First-principles data

* Li₂VO(PO₄) (space group C2/c): r2SCAN+U net spin moment 0.0 Bohr magnetons per atom
* RaTaCl₇ (space group P312): PBE net spin moment 0.0 Bohr magnetons per atom
* Na5AuAs2 (space group P63/mmc): r2SCAN net spin moment 0.0 Bohr magnetons per atom
* wurtzite-stannite Ag₂HgSnSe₄: r2SCAN+rVV10 net spin moment 0.0 Bohr magnetons per atom
* Pd₆SnBi₂ (space group I4mm): r2SCAN net spin moment 0.0 Bohr magnetons per atom
* strontium sulfate (SrSO₄) (space group I4₁/a): PBE net spin moment 0.0 Bohr magnetons per atom
* BaMnFeAs2 (space group Cccm): r2SCAN net spin moment 0.2 Bohr magnetons per atom
* Fe₆ZnInN₂ (space group R3̄m): r2SCAN net spin moment 0.0 Bohr magnetons per atom
* RbAg₂VS₄ (space group I4̄2m): r2SCAN net spin moment 0.0 Bohr magnetons per atom
* YCuAs₂ (space group P4/nmm): r2SCAN net spin moment 0.0 Bohr magnetons per atom
* double perovskite Sr₂CrOsO₆ (space group Fm3̄m): PBE net spin moment 0.0 Bohr magnetons per atom; vs expt.: Sr2CrOsO6 (R-3): saturation moment per atom 0.022 μB (polycrystal, 4.5 K, vibrating-sample magnetometry up to 35 T)
* KCoP (space group P4/nmm): r2SCAN+rVV10 net spin moment 0.0 Bohr magnetons per atom
* BaSrBi (space group I4/mmm): r2SCAN+rVV10 net spin moment 0.0 Bohr magnetons per atom
* BaAu₂SnTe₄ (space group I222): r2SCAN+rVV10 net spin moment 0.0 Bohr magnetons per atom
* MgB₂C₂ (space group Pnnm): HSE06 net spin moment 0.0 Bohr magnetons per atom
* Sr4Fe2O6(CO3) (space group Fmm2): r2SCAN+U net spin moment 0.0 Bohr magnetons per atom